{"formula": "Mn", "sg": "P4132", "xc": "r2SCAN", "bulk modulus B_0 [GPa]": 69, "measured": "Mn (α, I-43m): bulk modulus 120 GPa"}
{"formula": "Ti3Pd2", "sg": "P4/mmm", "case": "(111) surface", "xc": "r2SCAN", "surface energy γ [J m-2]": 1.9}
{"formula": "CaSbF5", "sg": "Cc, monoclinic", "xc": "HSE06", "calculated minimum direct band gap [eV]": 6.06}
{"formula": "NdNiSi2", "sg": "Cmcm", "xc": "r2SCAN", "V/N [Å3/atom]": 17}
{"formula": "MoTe (21-30)", "sg": "P6_3/m, hexagonal", "xc": "PBEsol", "surface energy γ [J m-2]": 0.1}
{"formula": "La12Sb3AsO28", "sg": "C2/m, monoclinic", "xc": "r²SCANh", "V/N [Å3/atom]": 15}
{"formula": "Mo15TiY16O48", "sg": "P-1, triclinic", "xc": "r2SCAN", "total magnetic moment per atom [μB per atom]": 0.0}
{"formula": "Ir4LuCa", "sg": "F-43m, cubic", "xc": "r2SCAN", "V/N [Å3/atom]": 18}
{"formula": "V2ZrCaO8", "sg": "I-4m2, tetragonal", "xc": "DD-r²SCANH with spin-orbit coupling", "DD-r2SCANH minimum direct gap minus fundamental gap [eV]": 0.00}
{"formula": "VZrGe", "sg": "I4/mmm, tetragonal", "xc": "r2SCAN", "formation energy per atom [eV/atom]": -0.8}
{"formula": "Ca2Fe2Ni15", "sg": "R-3m", "case": "(0001) surface", "xc": "r2SCAN", "remark": "on the CaNi3 side of (0001), next to Ca and Ni", "kinetic barrier to dissociation of surface-bound H2O with the r2SCAN meta-GGA [eV]": 0.31, "TS energy for H2O bond scission calculated with the r2SCAN meta-GGA [eV]": -0.43, "r2SCAN energy of H2O fragments coadsorbed on neighboring sites [eV]": -2.32}
{"formula": "Ga3CuAs2Te2", "sg": "P-4m2, tetragonal", "case": "neutral vacant Te site (VTe), Te-rich conditions", "xc": "r²SCAN+rVV10", "defect formation energy [eV]": 2.5}
{"formula": "CaNiVO9P2", "sg": "Pnma, orthorhombic", "case": "interstitial Fe (Fe_i)", "xc": "r²SCAN+U", "binding energy (BE) of one additional Fe atom [eV]": -1.06, "volume occupied by a single inserted Fe atom [Å3]": 17.6, "change in total cell magnetisation on addition of one iron atom [μB]": 4}
{"formula": "ZrCl", "sg": "Fm-3m", "xc": "r2SCAN", "density [g/cm^3]": 5.80, "cohesive energy (E_coh) [eV/atom]": 3.89, "DOS at the Fermi level [per eV per atom]": 0.86}
{"formula": "Ba8As5Cl", "sg": "I-4", "xc": "r²SCAN+rVV10", "bulk modulus B_0 [GPa]": 32}
{"formula": "GaZr4C2", "sg": "Cmcm, orthorhombic", "case": "interstitial F (F_i)", "xc": "r2SCAN", "binding energy (BE) of one additional F atom [eV]": 3.73, "volume occupied by a single inserted F atom [Å3]": 7.1, "change in total cell magnetisation on addition of one fluorine atom [μB]": 0.00}
{"formula": "Mn2YB6", "sg": "Immm, orthorhombic", "xc": "r2SCAN", "max. atomic moment [μB]": 1.94, "magnetic polarization J [T]": 0.00, "abs((N_↑ − N_↓)/(N_↑ + N_↓)) at E_F [%]": 0.00, "energy gain of the FM state over the most stable alternative spin configuration [meV per magnetic atom]": -134}
{"formula": "ZnCu2SiTe2Se2", "sg": "C2, monoclinic", "xc": "HSE06 with spin-orbit coupling where it matters, at 300 K", "valence-band DOS effective mass m_d* from HSE06 [m₀]": 0.52}
{"formula": "V3Si2O8", "sg": "Cmce, orthorhombic", "xc": "r2SCAN", "calculated energy band gap [eV]": 0.4}
{"formula": "Lu3Ga5O12", "sg": "Ia-3d", "case": "start: r²SCAN", "xc": "G0W0 from r²SCAN", "min. E_g^dir (G0W0, r2SCAN start) [eV]": 5.89, "E_g,dir − E_g (G0W0 on r2SCAN) [eV]": 0.00, "measured": "optical gap 5.53 eV (295 K, absorption onset)"}
{"formula": "ScCuRa2O4 (1 0 0)", "sg": "P4/mmm, tetragonal", "xc": "r2SCAN", "surface energy γ [J m-2]": 0.9}
{"formula": "ordered Cu2Sn0.5Ge0.5", "sg": "P-6m2, hexagonal", "xc": "r2SCAN", "total magnetic moment per atom [μB per atom]": 0.0}
{"formula": "InAu2Ca (3 3 1)", "sg": "Fm-3m, cubic", "xc": "r²SCAN+rVV10", "surface energy γ [J m-2]": 0.9}
{"formula": "Au2InGa2", "sg": "P63/mmc", "xc": "r2SCAN", "density [g/cm^3]": 10.67, "E_compound − E_competing phases [meV per atom]": -18, "cohesive energy (E_coh) [eV/atom]": 3.23, "DOS at the Fermi level [per eV per atom]": 0.32}